First-principles data

Compound & Symmetry & Functional & Remark & Maximum zone-center phonon frequency (no LO-TO splitting) [1/cm] & expt. \\
\hline
Ca1 Li1 N1 & P4/nmm & r²SCAN & without LO-TO splitting & 546 & - \\
RbBiHf2O6 & R3 & r²SCAN & without LO-TO splitting & 807 & - \\
lithium calcium silicate & Pmn2$_{1}$ & r²SCAN & without LO-TO splitting & 954 & - \\
scandium tantalate & I4$_{1}$md & r²SCAN & without LO-TO splitting & 846 & - \\
tetragonal CsPb$_{2}$Br$_{5}$ & - & r²SCAN+rVV10 & without LO-TO splitting & 147 & highest zone-centre phonon 152 cm⁻¹ (body-centered tetragonal, single crystal, 80 K, polarized Raman) \\
Br2 Se1 Sn2 & C2/m & r²SCAN+rVV10 & without LO-TO splitting & 185 & - \\
barium thorate & Pnma & r²SCAN & without LO-TO splitting & 684 & - \\
F4 N2 Sr1 Th2 & P$\bar{3}$m1 & r²SCAN & without LO-TO splitting & 604 & - \\
O12 Te1 Y6 & R$\bar{3}$ & r²SCAN & without LO-TO splitting & 702 & - \\
PbGeTe2 & R3m & r²SCAN+rVV10 & without LO-TO splitting & 146 & - \\
C2 N3 Zn1 & P$\bar{1}$ & r²SCAN+rVV10 & without LO-TO splitting & 2307 & - \\
rhombohedral lead zirconate & R3m & r²SCAN & without LO-TO splitting & 560 & - \\
In7 Lu1 P8 S32 & I$\bar{4}$ & r²SCAN+rVV10 & without LO-TO splitting & 586 & - \\
potassium azide & R$\bar{3}$m & r²SCAN & without LO-TO splitting & 2056 & KN3 (I4/mcm): highest zone-centre phonon 2030 cm⁻¹ (powder, IR spectroscopy) \\
Mo4 Se6 Te4 W1 & Cm & r²SCAN & without LO-TO splitting & 338 & - \\
CaZnSn & F-43m & HSE06 & without LO-TO splitting & 204 & - \\